r²SCAN gives Ti5Si3C (P63/mcm) a density of 4.50 g/cm³, an energy above competing phases of -9 meV/atom, a cohesive energy of 5.87 eV/atom and a states at Fermi level of 0.56 per eV per atom.

r²SCAN+rVV10 predicts that Ag2TeBr6 (#162) has a net moment of 0.0 μB per atom.

HSE06 predicts that ZrSn(BO3)2 (R-3) has a calculated least direct gap of 4.64 eV.

r²SCAN gives Cs2LiAgBr4 (#115) a volume of 34 Å³ per atom.

r²SCAN predicts that MnGe3Te4 (#160) has a largest atomic moment of 4.47 μB, a magnetisation of 0.00 T and a lead of parallel spins over the best other order of -44 meV per magnetic atom.

r²SCAN gives calcium hexafluorosilicate (CaSiF6) (#160) a net moment of 0.0 μB per atom.

PBEsol gives lead metastannate (PbSnO3) (#161) a volume of 14 Å³ per atom. Measurements on PbSnO3 (Fd-3m) find a volume of 15.39 Å³/atom (diffraction).

r²SCAN with spin-orbit coupling gives AgBiS2 (Fd-3m) a spin splitting at the valence edge in r2SCAN of 0.000 meV, a Rashba coefficient of the valence edge in r2SCAN of 0.00 eV Å, a spin splitting at the conduction edge in r2SCAN of 0.000 meV, a Rashba coefficient of the conduction edge in r2SCAN of 0.00 eV Å and a valley splitting of the valence edge in r2SCAN of 0.000 meV.